First-principles data

compound, space group, system, lab value, theory, remark, result
ordered In₀.₄Ga₀.₆Sb, R3m, -, -, DFT (PBEsol), -, volume 31.0 Å³/atom
BaSrMg₄Bi₄, P3̄m1, -, -, revPBE, doubtful: it includes the strain energy of another functional's geometry, energy of formation -0.61 eV/atom
wurtzite AlN, P6₃mc, -, "AlN (F-43m): highest zone-centre phonon = 646 cm⁻¹ (film, infrared spectroscopic ellipsometry)", PET-MAD-S 1.6 (machine-learned potential), without LO-TO splitting, top optical phonon 733 cm-1
Al5GaN6, P31m, -1.5% uniaxial strain along [0001], -, HSE06@PBE, -, calculated band gap 5.12 eV
Pb₂GaSbO₆, P4/mmm, -, -, DFT (PBE), -, elastic constant C33 213.8 GPa; elastic constant C44 58.38 GPa; Poisson's ratio (Hill average) 0.285; longitudinal speed of sound in a polycrystal 5.186 km/s; transverse speed of sound in a polycrystal 2.842 km/s; elastic Debye temperature 401.0 K
MgCoAu, Amm2, at 5 GPa, -, DFT (r2SCAN), -, density of states at the Fermi level 0.480 states/eV per atom; spin polarisation near the Fermi level -37.11 %; largest spin moment on one atom 1.871 μB
WGeO₄, I4̄m2, -, -, revTPSS, doubtful: it includes the strain energy of another functional's geometry, energy of formation -1.58 eV/atom
Be2HfCo, Fm-3m, -, -, DFT (PBEsol), -, density of states within about 0.2 eV of the Fermi level 0.448 states/eV per atom; mean Fermi velocity 4.318 10⁵ m/s; shear modulus (Hill average) 37.00 GPa; Young's modulus (Hill average) 103.2 GPa; elastic constant C11 179.2 GPa; elastic constant C12 154.8 GPa